1. Mn3As2O8 in P-1: MACE-MPA-0 (machine-learned potential) (remark: not the ground state) average volume per atom 13.9 Å3/atom; vs measured: Mn3As2O8 (P21/c): volume 13.01 Å³/atom (293 K, diffraction)
2. TmMn2Sn2 in I4/mmm: r²SCAN (remark: doubtful) average volume per atom 23.0 Å3/atom
3. K2Mg2SbBi in Pmma: MACE-MPA-0 (machine-learned potential) average volume per atom 33.7 Å3/atom
4. In2AlBN4 in Pm: MACE-MPA-0 (machine-learned potential) average volume per atom 11.5 Å3/atom
5. Cs2SnBrCl3I2 in Aem2: HSE06 average volume per atom 39.9 Å3/atom
6. tantalum digermanide in I4/mmm: r²SCAN average volume per atom 16.1 Å3/atom; vs measured: TaGe2 (P6222): volume 15.79 Å³/atom (diffraction)
7. TaPt2Al5 in I4/mmm: HISS average volume per atom 15.2 Å3/atom
8. CdSnBi2 in Fm-3m: GGA-PBEsol average volume per atom 27.5 Å3/atom
9. Heusler MnCo2Si, (111)-plane biaxial strain: +2%: LDA average volume per atom 10.7 Å3/atom; vs measured: unstrained MnCo2Si (Fm-3m): volume 11.09 Å³/atom (diffraction)
10. Hf2IrSi2 in C2/m, at 6 GPa: GGA-PBEsol average volume per atom 15.7 Å3/atom
11. Pb3Hg2ZnTe6 in Cm: r²SCAN average volume per atom 36.0 Å3/atom
12. InGa6As3Sb4 in R3m, -3% biaxial strain in the (0001) plane: GGA-PBEsol average volume per atom 25.7 Å3/atom
13. Sc3TeS2 in P-3m1, at 3 GPa: r2SCAN+D3(BJ) average volume per atom 21.3 Å3/atom
14. PbZn2O3 in Immm, pressurized to 2.5 GPa: HSE06 average volume per atom 12.4 Å3/atom
15. C15H30InN3O3S3 in P-1: HSE06+D3 (remark: doubtful: the cell isn't fully relaxed) average volume per atom 10.0 Å3/atom
16. Ni3Cu5 in P4mm, uniaxial strain ε = +1% along [110]: r²SCAN average volume per atom 11.1 Å3/atom
17. C26H10F4S4 in P21/c, at 1 GPa: HSE06+D3(BJ) average volume per atom 10.6 Å3/atom; vs measured: C26H10F4S4 (P21/c) at ambient pressure: volume 11.46 Å³/atom (113 K, diffraction)
18. PtSn4 in Ccce, uniaxial strain ε = +1% along [100]: r²SCAN average volume per atom 24.0 Å3/atom; vs measured: unstrained PtSn4 (Ccce): volume 23.39 Å³/atom (diffraction)
19. monoclinic barium bismuth oxide in C2/m, (001)-plane biaxial strain: -1.5%: r²SCAN average volume per atom 16.4 Å3/atom; vs measured: unstrained BaBiO3 (C2/m): volume 16.51 Å³/atom (diffraction)
20. Cd4SnO5 in I4: MACE-MPA-0 (machine-learned potential) average volume per atom 14.3 Å3/atom
21. Sr3Al2Ge2 in Immm: PET-OMAD-S (machine-learned potential) average volume per atom 27.5 Å3/atom
22. Au2SnSb2 in R-3m: r²SCAN average volume per atom 24.1 Å3/atom
23. epsilon-niobium(III) nitride in P63/mmc, 1.5 GPa, relaxed from P63/mmc: vdW-DF2 average volume per atom 11.6 Å3/atom; vs measured: NbN (Fm-3m) at ambient pressure: volume 10.50 Å³/atom (diffraction)
24. AuCu3-type GdSn3: HSE06 (remark: not the ground state) average volume per atom 26.1 Å3/atom; vs measured: volume 25.46 Å³/atom (diffraction)
25. Li2CaPH in Cmcm: GGA-PBEsol average volume per atom 14.5 Å3/atom
26. Bi2In2Te3S3 in Pm: r2SCAN+rVV10 average volume per atom 28.9 Å3/atom
27. lanthanum copper oxytelluride in P4/nmm: r2SCAN+D4 average volume per atom 20.2 Å3/atom
28. BaMg2GaO4F in I4/mcm: r²SCAN average volume per atom 11.8 Å3/atom
29. H4CrO2Cl2 in C2/m, spins parallel: LDA average volume per atom 11.2 Å3/atom
30. C2N2S2Se in Pnma, pressurized to 1 GPa: r2SCAN+D4 average volume per atom 18.2 Å3/atom; vs measured: C2N2S2Se (Pnma) at ambient pressure: volume 20.37 Å³/atom (diffraction)
31. C14H12CoN2O10 in P-1, pressurized to 8 GPa: r2SCAN+rVV10 average volume per atom 7.2 Å3/atom; vs measured: C14H12CoN2O10 (P-1) at ambient pressure: volume 9.77 Å³/atom (293 K, diffraction)
32. gallium monoselenide in Fm-3m: rev-vdW-DF2 average volume per atom 20.9 Å3/atom; vs measured: GaSe (P63/mmc): volume 24.13 Å³/atom (diffraction)